formula  space group  method  computed VBM–CBM gap [eV]  experiment
AgAuS  P2_1/m, no. 11  vdW-DF-cx  0.28  -
HfS2 (hafnium disulfide)  Fd-3m, no. 227  HSEsol  1.29  HfS2 (P-3m1): band gap 2.06 eV (an indirect gap, at 20 K, by optical transmittance and thermoreflectance, on a single crystal)